Calculated properties

r²SCAN predicts that La2Sc6SbAs7 (Imm2, orthorhombic) has a calculated energy band gap of 0.00 eV. r²SCAN predicts that CsPtF6 (R-3m, rhombohedral) (-2% uniaxial strain along [1-100]) has a mean atomic volume of 17.9 A^3/atom. PBEsol gives Nb2CoIrCu8 (P-4m2, tetragonal) (on the lattice of Nb2CoIrNi8) (remark: doubtful) an electronic density of states near the Fermi level (within about 0.4 eV) of 0.423 states/eV per atom. HSE06+D3 predicts that 1T-HfSe2 (P-3m1) (+3% uniaxial strain along [0001]) has a strain averaged over the two transverse directions of -0.057 %. revTPSS predicts that CaO (Pm-3m) has a CBM effective mass of 0.59 m_0. When CaO (phase not stated) is measured, the electron mass is 0.68 m_e (700 to 800 K, polaron, Hall mobility). r²SCAN predicts that MgHg2ZnTe4 (P3m1) has a CBM effective mass of 0.06 m_0. r2SCAN+D3(BJ) gives CF2OS (P2_1/c, monoclinic) (-2.25% biaxial strain in the (010) plane, other dimensions held) an energy relative to the unstrained structure of 1.310 meV per atom and an average in-plane normal stress (+ tensile, − compressive) of -0.669 GPa. HSE06 gives LiZnSeH (R-3m) a calculated direct gap Eg,dir of 3.445 eV and a hole effective mass (harmonic mean over directions) of 0.522 m_0. r²SCAN gives Hf5C4O (R-3m, rhombohedral) (-3% uniaxial strain along [11-20], other dimensions held) an average nearest-neighbor distance ⟨dNN⟩ of 2.241 Å, a min. Hf–1NN distance of 2.190 Å and a longest Hf bond length in the first coordination shell of 2.381 Å. HSE06+D3 predicts that AuS2Cl (C222_1, orthorhombic) (-1% uniaxial strain along [100]) has a lattice parameter a of 8.131 Å, a cell length b of 10.97 Å, a c lattice constant of 4.504 Å, a density of 4.904 g/cm^3, an average nearest-neighbor distance ⟨dNN⟩ of 2.152 Å and a min. Au–1NN distance of 2.331 Å. r²SCAN predicts that HfZr4C4P (I4/mmm, tetragonal) has a calculated energy band gap of 0.00 eV. r²SCAN predicts that YV2Ru3 (P4/mmm, tetragonal) (at 9 GPa) has a volume strain εV of -4.245 %. WC gives LiSc4Co2 (R-3m, rhombohedral) an electronic density of states near the Fermi level (within about 0.2 eV) of 0.912 states/eV per atom. HSEsol+SOC predicts that Na3ClBr2 (P-3m1, trigonal) has a CBM effective mass of 0.34 m_0. DSH gives α-AgGaO2 (+0.8% uniaxial strain along [0001]) a calculated direct gap Eg,dir of 3.814 eV. Measurements on unstrained AgGaO2 (Pna21) find a band gap of 2.2 eV (powder). PET-MAD-S 1.6+D3(BJ) (machine-learned potential) predicts that GaB3N2As2 (Pmm2) (remark: without LO-TO splitting) has a top zone-centre optical mode of 1131 cm^-1.